DFT results

crystal; space group; system; functional; remark; result; measured
Pt2Ni3Ge2Si3; P3m1; at 12 GPa; PET-OMat-S (machine-learned potential); -; atomic volume 14.3 Å^3/atom; -
Sn2Ge2Se3Te; Pm; -; GLLB-SC; -; CBM effective mass 0.32 m₀; -
ZrSi3O8; Fmm2; -; PET-MAD-S 1.6+D3(BJ) (machine-learned potential); -; atomic volume 20.3 Å^3/atom; -
YSc2In2N5; Cm; -; SevenNet-0 (machine-learned potential); without LO-TO splitting; highest-frequency Γ mode without LO–TO splitting 549 cm⁻¹; -
ordered In0.75Ga0.25Te0.5Se0.5; P3m1; -; PBE+D3(BJ); doubtful: the gap is so narrow that the bands may be inverted; hole effective mass m_h* harmonically averaged over directions 0.081 m₀; -
SrAlSn; P-6m2; -; PBEsol; -; "D(E) averaged from about 0.2 eV below to about 0.2 eV above E_F 0.382 states/eV per atom; Fermi-surface average of v_F 6.544 10⁵ m/s; G_Hill 30.04 GPa; polycrystalline Young's modulus (Hill) 73.11 GPa; elastic stiffness constant C11 103.4 GPa; elastic stiffness constant C12 43.41 GPa"; -
ordered W0.875Mo0.125; C2/m; -; PET-OMat-S (machine-learned potential); -; heat of formation 0.00 eV/atom; -
CsP4F13; I-4; -; SevenNet-l3i5 (machine-learned potential); -; lowest zone-center optical phonon frequency (negative if imaginary) 23.70 cm⁻¹; -
TiPt2NiSi4; Pm; uniaxially strained by +1.5% along [010]; PBE; -; "maximum first-shell Pt–neighbour separation r_max 2.983 Å; mean lateral strain ε_lat -0.519 %"; -
Li6F5Br; P2/m; 6 GPa; PBE; -; "maximum first-shell Li–neighbour separation r_max 2.231 Å; volume change -11.99 %"; -
rhombohedral barium titanium oxide; -; uniaxially strained by +3% along [0001]; rigid-ion Morse (force field); doubtful; "energy relative to the unstrained structure 10.67 meV per atom; σ (uniaxial, tension positive) 8.819 GPa"; -
Mg6TeSeO12; R-3; -; mBJ; -; theoretical energy band gap 4.65 eV; -
Li8PbO6; R-3; -; PBE; -; CBM effective mass 0.64 m₀; -
HfSnO4; Cmmm; 7.5 GPa; PBE0@PBE; -; theoretical energy band gap 5.21 eV; -
Mn3FeGe4; R3; 2 GPa; PBE; -; "D(E) averaged from about 0.2 eV below to about 0.2 eV above E_F 0.524 states/eV per atom; spin polarization P close to the Fermi level -51.84 %; maximum site-projected spin moment 2.024 μ_B"; -
ZnGeN2; P-6m2; -; r2SCAN+rVV10; -; D(E) averaged from about 0.2 eV below to about 0.2 eV above E_F 0.371 states/eV per atom; -
Au3Bi2; P-3m1; -; SevenNet-0 (machine-learned potential); -; lowest zone-center optical phonon frequency (negative if imaginary) 33.54 cm⁻¹; -
NaCrWS4; P2/m; -; PBE; -; magnetic moment per atom 0.24 μ_B/atom; -
W3Ge2Si4; I4/mmm; biaxially strained by +2.25% in the (001) plane; r²SCAN; -; D(E) averaged from about 0.2 eV below to about 0.2 eV above E_F 0.096 states/eV per atom; -
indium(II) sulfide; -; atomically thin sheet, -0.8% in-plane uniaxial strain perpendicular to the shortest lattice vector; PBEsol+D3(BJ); -; theoretical lowest direct bandgap 1.761 eV; -
H2PbFe2As2O10; C2/m; FM; HSEsol; -; theoretical energy band gap 2.96 eV; -
AsTe; Fm-3m; -; LDA; -; "D(E) averaged from about 0.2 eV below to about 0.2 eV above E_F 0.546 states/eV per atom; Fermi-surface average of v_F 14.83 10⁵ m/s"; -
CoAg; R-3m; -; PBE; -; "density 9.508 g/cm³; mean nearest-neighbor separation 2.718 Å; unit-cell edge length a 2.718 Å; unit cell dimension c 13.66 Å; shortest interatomic distance involving Ag 2.718 Å"; -
WSSe; Cm; -; LDA; -; hole effective mass m_h* harmonically averaged over directions 0.736 m₀; -
HfMoCN; P3m1; biaxially strained by -1.5% in the (0001) plane; PET-OMat-S (machine-learned potential); -; "energy relative to the unstrained structure 8.962 meV per atom; ⟨σ_∥⟩ (tension positive) -8.979 GPa"; -
ordered Hf0.25Zr0.5Ti0.25Se2; R3m; -; LDA; -; D(E) averaged from about 0.4 eV below to about 0.4 eV above E_F 0.417 states/eV per atom; -
Ti2VCu3; P3m1; 4 GPa; rev-vdW-DF2; -; D(E) averaged from about 0.2 eV below to about 0.2 eV above E_F 0.849 states/eV per atom; -
YAl3N4; Cmmm; +1.5% biaxial strain in the (001) plane; MACE-MPA-0+D3(BJ) (machine-learned potential); -; atomic volume 10.1 Å^3/atom; -
ZnZrBr6; R-3; -; PET-OMat-S (machine-learned potential); -; elastic stiffness constant C44 12.29 GPa; -
ordered Ge0.25Si0.75; P2_1/m; -; WC; without LO-TO splitting; highest-frequency Γ mode without LO–TO splitting 495 cm⁻¹; Ge0.25Si0.75 (diamond-type random alloy, Fd-3m): highest zone-centre phonon = 502 cm⁻¹ (film, 300 K, Raman scattering)
BaSr2Hf3O9; P4/mmm; -; PBEsol; -; theoretical energy band gap 3.60 eV; -
ordered Hf0.5Ti1.5NbN3; P3m1; -; PBE; doubtful: it includes the strain energy of another functional's geometry; heat of formation -1.53 eV/atom; -